SevenNet-0 (machine-learned potential) run on orthorhombic Cd3F2BrCl3 in Fmm2 finished: B0 = 28 GPa
DFT-PBE run on orthorhombic ordered K0.5Na0.5Ta0.5Nb0.5O3 in Pmmm (remark: doubtful) finished: directionally averaged hole effective mass (harmonic mean) = 1.829 mₑ
DFT-PBE run on wurtzite H4NF, neutral hydrogen monovacancy (V_{H}) (site 1 of 2), 36 atoms/cell finished: calculated widest DOS gap near the Fermi level EF = 3.590 eV, calculated energy gap between occupied and unoccupied states = 1.900 eV
DFT-PBEsol run on orthorhombic TaNi3 finished: near-Fermi-level density of states (DOS, window half-width ≈ 0.2 eV) = 0.636 states/eV per atom
DFT-PBEsol run on smithsonite (ZnCO3) in R-3c, substitutional gallium on the zinc site (Ga_{Zn}), site fraction 1/8 finished: a-axis length = 4.672 Å, unit-cell parameter c = 15.02 Å, ⟨d⟩ from the doped site to its 6 NNs = 2.149 Å, relative change in volume per atom = 1.225 %
r²SCAN+rVV10 run on trigonal VS2 in P-3m1, two-dimensional crystal, 3-layer-thick film finished: workfunction = 5.67 eV
DFT-PBE run on orthorhombic PtCu4 (001) surface in Immm, 19.5-Å-thick slab finished: near-Fermi-level density of states (DOS, window half-width ≈ 0.2 eV) = 0.372 states/eV per atom
DFT-PBE run on rhombohedral Zr5C2N3 in R-3m, neutral nitrogen monovacancy (V_{N}) (site 2 of 2), 40 atoms/cell finished: near-Fermi-level density of states (DOS, window half-width ≈ 0.4 eV) = 0.268 states/eV per atom
WC run on AlBNP in P3m1, (11-20) surface, 9.5 Å film finished: electron affinity (EA) = 3.50 eV
rSCAN run on orthorhombic InCl (001) surface in Cmcm, 11.2-Å-thick slab finished: calculated direct gap Eg,dir = 2.104 eV
PBE+D3(BJ) run on trigonal HfSSe in P3m1, two-dimensional crystal, 3-layer-thick film finished: cleavage energy Ecl = 0.44 J m⁻²
HSE06@PBE run on alpha-SnSe in Pnma, sheet, 2 layers finished: electron affinity (EA) = 3.37 eV [experiment: SnSe (orthorhombic (GeS-type, Pnma)): electron affinity 4.03 eV ((100) face, photoemission plus optical absorption)]